Calculated properties

compound	space group	system	theory	remark	calculated E<sub>g</sub> [eV]	experiment
P<sub>2</sub>ScV<sub>2</sub>Zr	I4mm, No. 107	-	PBEsol+DMFT	-	0.00	-
AgAuPtY	I-4m2, No. 119	uniaxial [001] strain of +0.5%	DFT (r2SCAN)	-	0.00	-
BeCN<sub>2</sub>	I-42d, No. 122	3 GPa	r2SCAN0	-	6.76	-
ordered InP<sub>0.4</sub>As<sub>0.6</sub>	R3m, No. 160	-	hybrid DFT (HSE06)	-	0.70	InP0.4As0.6 (alloy, F-43m): band gap = 0.79 eV (film, 77 K, photoluminescence)
O<sub>8</sub>PVY<sub>2</sub>	I-4m2, No. 119	-	DFT-PBEsol	-	3.03	-
GeO<sub>4</sub>Ti	P2<sub>1</sub>2<sub>1</sub>2, No. 18	keeping the SnGeO<sub>4</sub> lattice	DFT-PBEsol	-	1.86	-
N<sub>3</sub>Nb<sub>2</sub>V	Cm, No. 8	-	BEEF-vdW	-	0.00	-
Al<sub>2</sub>CaZn<sub>2</sub>	P4/mmm, No. 123	-	hybrid DFT (HSE06)	-	0.00	-
CuMoRu	I4mm, No. 107	-	DFT (r2SCAN)	-	0.00	-
Mg3HfTi2Zr3Pd3	Cmm2	-	hybrid DFT (HSE06)	-	0.00	-
GeO<sub>8</sub>Zr<sub>3</sub>	Pmmm, No. 47	-	DFT-PBEsol	-	1.39	-
La<sub>2</sub>PtSi<sub>3</sub>	Pmm2, No. 25	-	hybrid DFT (HSE06)	-	0.00	-
La<sub>2</sub>MgY	P4/mmm, No. 123	-	hybrid DFT (HSE06)	-	0.00	-
1T-hafnium(IV) sulfide	P-3m1, No. 164	+1.5% strain along the [11-20] axis, no transverse cell relaxation	r2SCANh	-	1.94	unstrained HfS2 (1T, CdI2-type, P-3m1): band gap = 1.99 eV (300 K, optical absorption)
CsF<sub>6</sub>RbW	P3m1, No. 156	-	hybrid DFT (HSE06)	doubtful	1.32	-
HfO<sub>6</sub>PbSc<sub>2</sub>	R3, No. 146	-	hybrid DFT (HSE06)	-	4.30	-